| Compound | Symmetry | Case | Functional | Remark | Result | observed |
|---|---|---|---|---|---|---|
| Sn3S3Se2Te | P1 | I substituting for Te (ITe), 1 in 4 | DFT (LDA) | - | computed energy of the lowest unoccupied state relative to the highest occupied state 0.000 eV | - |
| MnCo3Al4 | P4/mmm | (110) surface, 10.0 Å film | DFT-r2SCAN | - | magnetization M 0.5 μ_B/atom | - |
| Al3B3P4As2 | Cm | neutral As-site vacancy (VAs) (4-fold site), 48-atom cell | DFT-r2SCAN | - | mean outward displacement of first-shell atoms from the defect site -0.170 Å; max. displacement of host atoms 0.387 Å | - |
| BeCdSn2As4 | I-42m | Li substituting for Be (LiBe), 1 in 5 | PBEsol+D3(BJ) | doubtful: it includes the strain energy of another functional's geometry | ΔE_sub 0.4 eV | - |
| cubic BaOsO3 | - | Sb substituting for Os (SbOs), 1 in 7 | vdW-DF | - | density of states within about 0.4 eV of the Fermi energy 0.581 states/eV per atom; spin polarization near E_F 1.99 %; total spin moment m_s of the cell 4.65 μ_B; maximum spin magnetic moment on a single atom 0.502 μ_B | - |
| Ag3SiTe4 | Pmn21 | - | DFT-PBEsol | - | a-axis length 8.494 Å; cell parameter along the b axis 7.574 Å; unit-cell parameter c 7.288 Å | - |
| Hf2CrSi2 | P4/mbm | (100) surface, 9.6 Å film | DFT-HSE06 | doubtful | vacuum work function 3.7 eV | - |
| K2OsBr6 | C2/m | (110) surface, 11.7 Å film | mBEEF | - | maximum spin magnetic moment on a single atom 1.569 μ_B | - |
| Zr2FeAl3 | R-3m | neutral Zr-on-Fe antisite defect (ZrFe), 24-atom cell | DFT-HSE06 | doubtful | spin polarization near E_F -18.34 %; total spin moment m_s of the cell 11.84 μ_B | - |
| Ti4BTe2 | I4/m | - | DFT-r2SCAN | - | density of states within about 0.4 eV of the Fermi energy 0.807 states/eV per atom | - |
| Ni | - | Sn on a lattice site (SnNi), 1 in 27 | DFT-r2SCAN | - | a-axis length 3.514 Å; mean distance between the dopant and its 12 nearest neighbours 2.538 Å; relative change in volume per atom 3.308 % | - |
| CsAlTe3 | P2_1/c | neutral Te-on-Al antisite defect (TeAl), 40-atom cell, from the pure elements | DFT-HSE06 | doubtful: it includes the strain energy of another functional's geometry | formation enthalpy 3.4 eV | - |
| Bi2Si3O9 | P63/m | Gd substituting for Bi, 1 in 4 | DFT-r2SCAN | - | total spin moment m_s of the cell 7 μ_B; maximum spin magnetic moment on a single atom 6.753 μ_B | - |
| ScZr4Ru5 | P4/mmm | (110) surface, 9.1 Å film | PET-MAD-S 1.6 (machine-learned potential) | - | surface energy per unit area 2.4 J/m2 | - |
| BaSrHfNbO6 | F-43m | N substituting for O (NO), 1 in 24 | DFT-r2SCAN | - | density of states within about 0.4 eV of the Fermi energy 0.207 states/eV per atom | - |
| Rb3K2CuAsP | R3m | - | DFT-PBEsol | doubtful | low-frequency dielectric constant 15 | - |
| NbPd2 | - | slab model of the (110) surface, about 9 Å thick, with Ti for the outermost Nb | DFT-HSE06 | - | computed VBM–CBM gap 0.0 eV | - |
| zinc-blende FeN | - | - | AM05 | - | density of states within about 0.4 eV of the Fermi energy 0.716 states/eV per atom | - |
| Ba3LaRu2O9 | P6_3/mmc | Re substituting for Ru (ReRu), 1 in 4 | DFT-r2SCAN | doubtful | computed largest gap near E_F 0.342 eV; computed energy of the lowest unoccupied state relative to the highest occupied state 0.000 eV | - |
| Rb4In2S5 | P-1 | N substituting for S (NS) (site 3 of 5), 10% N | r²SCAN0 | - | computed largest gap near E_F 3.473 eV; computed energy of the lowest unoccupied state relative to the highest occupied state 3.473 eV; total spin moment m_s of the cell 1 μ_B; maximum spin magnetic moment on a single atom 0.620 μ_B | - |
| YScO3 | R-3 | (10-11) surface, 9.1 Å film | DFT-HSE06 | - | EA 1.2 eV | - |
| FeIrCo4 | Pmmm | (110) surface, 6.2 Å film | SevenNet-l3i5 (machine-learned potential) | not the ground state | surface energy per unit area 2.6 J/m2 | - |
| Y3ScO | R-3m | - | DFT-r2SCAN | - | density of states within about 0.4 eV of the Fermi energy 1.157 states/eV per atom | - |
| Mg5ZnO6 | P-4m2 | (110) surface, 11.9 Å film | DFT-PBEsol | - | surface energy per unit area 1.0 J/m2 | - |
| Co12HfTiSi8 | P-6m2 | - | AM05 | - | density of states within about 0.4 eV of the Fermi energy 0.676 states/eV per atom | - |
| ilmenite-type MgGeO3 | R-3 | (10-11) surface, 8.2 Å film | DFT-HSE06 | - | EA 2.8 eV | - |
| AuGaTe3 | P-1 | (010) surface, 19.2 Å film | HISS | - | EA 4.6 eV | - |
| PdAu4Ag4 | I4/mmm | (001) surface, 4.0 Å film | optPBE-vdW | doubtful: it includes the strain energy of another functional's geometry | surface energy per unit area 1.1 J/m2 | - |
| Y4Rh2Au | R-3m | - | PET-MAD-S 1.6 (machine-learned potential) | - | compression modulus 76 GPa | - |
| Co3NiSi8 | P4/mmm | Bi substituting for Si (next to 2 Co and 2 Ni), 1 in 32 | DFT-PBEsol | - | ΔE_sub 3.3 eV | - |
| Sr2CdAs2 | Cmc2_1 | - | r²SCAN+D3(BJ)-ATM | - | cell volume per atom 29 Å³ per atom | volume 28.52 Å³/atom (150 K, diffraction) |
| CoNi2Zn | R-3m | - | PBEsol+DMFT | - | largest paramagnetic-state d-shell local moment at long times 0.993 μ_B; maximum short-time (τ = 0) d-shell moment 1.667 μ_B; mass enhancement m*/m 2.301 | - |